| crystal | symmetry | case | lab value | theory | remark | computed band-gap energy [eV] |
|---|---|---|---|---|---|---|
| rhombohedral rubidium germanium triiodide | - | (101̄0) plane strained biaxially by -3% | - | DFT-PBEsol | doubtful: the gap is so narrow that the bands may be crossed or inverted | 0.03 |
| AuGaPAs | R3m | - | - | DFT (LDA) | - | 0.00 |
| K₃BrI₂ | P4/mmm | - | - | HSE06@PBE | - | 4.20 |
| ilmenite sodium bismuthate(V) | R3̄ | +1.8% shear deformation between [112̄0] and [11̄00] | unstrained NaBiO3 (R-3): optical gap = 2.6 eV (at an unstated temperature) | BLYP | - | 1.24 |
| chalcopyrite BeGeP₂ | - | +1.5% strain applied along the [001] axis | - | DFT-PBEsol | - | 0.73 |
| CdAuSb | P4/nmm | - | - | WC | - | 0.00 |
| GaIn₂BP₄ | Pm | +1.5% shear deformation between [010] and [001] | - | HSE06@PBE | - | 0.81 |
| Sc4In3N7 | C2/m | +2% uniaxial strain along [010] | - | DFT-PBEsol | - | 1.37 |